compound; symmetry; case; theory; remark; result; measured
InGaO3; Cm; -; r2SCAN meta-GGA; -; calculated min. direct gap 1.945 eV; InGaO3 (β-Ga2O3 type, C2/m): band gap 3.3 eV (approximate)
calcite-type AlBO3; R-3c; -; MACE-MPA-0 (machine-learned potential); -; atomic volume 8.2 Å^3/atom; volume 7.91 Å³/atom (diffraction)
CrMoO6; -; sheet; DFT (PBE); doubtful; WF 7.90 eV; -
PdIr2; I4/mmm; -; DFT (PBE); -; "length of lattice vector a 2.755 Å; unit cell dimension c 11.69 Å; crystallographic density D_x 18.38 g/cm^3; mean distance to the closest neighbouring atom 2.691 Å; shortest Ir–neighbor distance in the first coordination shell 2.659 Å; longest Ir–neighbour distance in the first coordination sphere 2.804 Å"; -